CuVO4 (copper vanadium oxide) in C2/c, no. 15 / r2SCANh / theoretical lowest direct bandgap 1.58 eV / density 3.99 g/cc / decomposition energy (negative if stable) 158 meV/atom
LaInTeO6 in P-31c, no. 163 / r²SCAN / K0 133 GPa
ZnH4As2O8 in I-42d, no. 122 / GW (G₀W₀@r2SCAN) / theoretical VBM–CBM gap 7.22 eV
Th2S3F2 in Ia-3d, no. 230 / r²SCAN / mean atomic volume 21.0 Å³ per atom
Zr7WB16 (zirconium tungsten boride) in P6/mmm, no. 191 / r²SCAN / magnetic moment per atom 0.00 μB/atom
Rb2KGaO(O2)2 in P-1, no. 2 / r²SCAN / E_form -1.35 eV per atom
PtSi2 (platinum silicide) in Fm-3m, no. 225, element: Pt / r²SCAN / E_surf for the lowest-energy termination of the most easily formed face 0.83 J m-2 / work function of the most stable termination of the lowest-energy surface 4.47 eV / plan-view Pt share of the lowest-surface-energy plane 31 %
ScGaS3 in Pnma / r2SCAN+rVV10 / magnetic moment per atom 0.00 μB/atom
BiW2Se4Br3 in P312, As on Se's site / the study of a defect (r2SCAN+rVV10, along one configuration coordinate) / room-temperature linewidth of the acceptor emission band 0.16 eV
MnV2Se3 (manganese vanadium selenide) in P6_3/mmc, no. 194, element: V / r2SCAN+U+V (U and V by linear response) / largest atomic magnetic moment from r²SCAN+U+V 4.57 μ_B
silver aluminium sulfide (AgAlS2) in Pna2_1, no. 33, spin polarisation off / r2SCAN+rVV10 / theoretical lowest direct bandgap 2.65 eV; vs experiment: AgAlS2 (I-42d): band gap = 3.13 eV (single crystal, room-temperature gap)
VTcSi4 (vanadium technetium silicide) in P2_1/m, no. 11, (2 1 0) surface plane / r²SCAN / work function 4.48 eV
FeBe intermetallic in P4/mmm, no. 123 / r²SCAN / shear modulus μ 88 GPa / E-modulus 223 GPa
SrUPt2 intermetallic in Pmmn, no. 59 / r²SCAN / mean atomic volume 24.8 Å³ per atom
Ba4Mn4SbO3(PO4)(P2O7)3 in P1, no. 1 / r2SCAN+U / maximum local magnetic moment 4.24 μ_B / volume magnetization μ0M 0.00 T / energy change from FM to the most stable non-FM ordering -3 meV per magnetic atom
SrSc4Ru3Sb (strontium scandium ruthenium antimonide) in P4/nmm, no. 129 / r²SCAN / magnetic moment per atom 0.00 μB/atom
CrCoB8 (chromium cobalt boride) in P2_12_12, no. 18, dilute-limit Cu incorporation / r²SCAN / copper heat of solution 1.73 eV / heat of solution of copper at its solubility limit 1.73 eV / volume change per Cu solute atom 6.8 Å^3 / enthalpy of solution at saturation relative to that from the pure element 0.00 eV
Cu2ZnSiSe4 in P-421m / r²SCAN / theoretical VBM–CBM gap 0.87 eV; vs experiment: Cu2ZnSiSe4 (wurtz-stannite, Pmn21): band gap = 2.2 eV (indirect, E parallel to c, extrapolated to 0 K)
GdTiO3 in Pnma / r²SCAN / maximum local magnetic moment 6.80 μ_B / volume magnetization μ0M 1.19 T / energy change from FM to the most stable non-FM ordering -35 meV per magnetic atom; vs experiment: saturation moment per atom = 1.216 μB (single crystal, 5 K, vibrating-sample magnetometry at 9 T)
Cs3RbTlAl3S8 in C2, no. 5, Be(Al) / r2SCAN, against HSE06's band edges / acceptor level above the VBM 1.43 eV / energy separation between the deepest defect level and the nearest band edge 1.43 eV
Ba2Nb2O7 (barium niobium oxide) in Pnma, no. 62 / r2SCAN+rVV10 / E_form -3.24 eV per atom
barium tetratitanate (BaTi4O9) in Pmmn, no. 59 / r²SCAN / magnetic moment per atom 0.00 μB/atom
V2W intermetallic in P-3m1, no. 164 / r²SCAN / magnetic moment per atom 0.12 μB/atom
GeWO4 in C2/m, no. 12 / r2SCAN+rVV10 / shear modulus μ 139 GPa / E-modulus 359 GPa
Ca23ZrW7PoO48 in P-1, no. 2 / r²SCAN / magnetic moment per atom 0.00 μB/atom
Mg2ZnO3 (magnesium zinc oxide) in P-3m1, no. 164 / r2SCAN+rVV10 / mean atomic volume 9.4 Å³ per atom
TaSe3 in P21/m, (10-1) surface / r2SCAN+rVV10 / work function 4.56 eV
Ni2Nb9S6 (nickel niobium sulfide) in P-62m, no. 189, (21-30) surface plane, spin polarisation off / r2SCAN+rVV10 / surface energy γ 1.58 J m-2
InBrF2 in Imma, no. 74 / r2SCAN+rVV10 / density 5.40 g/cc / decomposition energy (negative if stable) 108 meV/atom / E_coh 3.57 eV per atom
Y2HfO4F2(0001) surface in P-3m1, no. 164 / r2SCAN+rVV10 / VBM depth below vacuum 5.83 eV
Sr2Ag2SeSF2 in P4mm, no. 99 / HSE06 / mean atomic volume 19.7 Å³ per atom
Mg4AgP3 (magnesium silver phosphide) in Imm2, no. 44 / HSEsol / magnetic moment per atom 0.00 μB/atom